Calculated properties

GAM predicts that rock-salt TlCl (Fm-3m) (-1% biaxial strain in the (110) plane) has a volume of 35.8 Å³ per atom. When unstrained TlCl (Pm-3m) is measured, the volume is 29.68 Å³/atom (diffraction).

HSE06 predicts that orthorhombic MgB4 (magnesium tetraboride) (Pnma) (under biaxial strain of +2.4% in the (001) plane) has a mean electron mass of 0.44 electron masses.

r2SCAN predicts that Zr2RuSi3 (P63/mmc) has a density of 6.676 g/cm³, a mean distance to the nearest neighbour of 2.628 Å, a lattice constant a of 5.167 Å, a lattice constant c of 7.912 Å and a mean distance from the Ru site to its 6 nearest neighbours of 2.496 Å.

LDA gives tetragonal BaLaRu2O6 (P4/mmm) (in the unit cell of BaLaFe2O6) a density of states within about 0.2 eV of the Fermi level of 0.800 states/eV per atom.

PBEsol predicts that monoclinic MgHfSi2O7 (C2) has a hole mass (harmonic mean over directions) of 2.357 m_e and a median energy of the optical transitions of 10.77 eV.

DD-PBE0 predicts that cubic BaCaHf2O6 (Fm-3m) (in the unit cell of BaSrHf2O6) has a calculated band gap of 5.78 eV.

r2SCAN predicts that hexagonal NbSiC2 (P63mc) has an energy of formation of 0.02 eV per atom.

HSE06 predicts that BaAl4O7 (C2/c) has a calculated smallest direct gap of 5.442 eV.